With LDA, we obtain for the tetragonal YVGe(100) surface (space group #129) (7.7 Å thick) a net magnetic moment of 0.00 μB/atom.

Calculations on S substituting for N (site 3 of 6) in Zr2TiNb3N6 (space group P3m1) (1 in 24) with HSE06 yield a density of states within about 0.4 eV of the Fermi level of 0.279 states/eV per atom.

With PET-OMat-S (machine-learned potential), we obtain for wolframite-type iron(II) molybdate (space group #13) (remark: without LO-TO splitting) a highest zone-center phonon frequency of 797 cm-1. Measurements on FeMoO4 (C2/m) find a highest zone-centre phonon of 926 cm⁻¹ (nanostructure, Raman).

Calculations on MgNi2In (space group P63/mmc) with PBEsol yield a bulk modulus of 115 GPa.